How well do first-principles methods describe AgSbS2 (C2)?

Volume. Calculations give 21.74 Å³/atom with rev-vdW-DF2. In the lab it is 23.04 Å³/atom (diffraction).